Calculated properties

tetragonal barium peroxide | r2SCAN+rVV10 | volume: 16 Å³/atom [observed: volume 16.52 Å³/atom (diffraction)]
CuGaGeTe₄ [I-4] | derived from HSE06, and from the study of doping limits (r2SCAN+rVV10, against HSE06's band edges) | span between the two doping limits: 0.57 eV